First-principles data

| Formula | Space group | Case | experiment | Functional | Largest spin moment on one atom [μB] |
|---|---|---|---|---|---|
| potassium chromium disulfide | P-3m1, no. 164 | - | KCrS2 (R-3m): ordered moment 3.04 μB (powder, for Cr, neutron diffraction) | HSEsol | 3.089 |
| RaLi2GeSe4 | I-42m, no. 121 | neutral radium vacancy, simulation box of 32 atoms | - | MS-PBEl | 0.142 |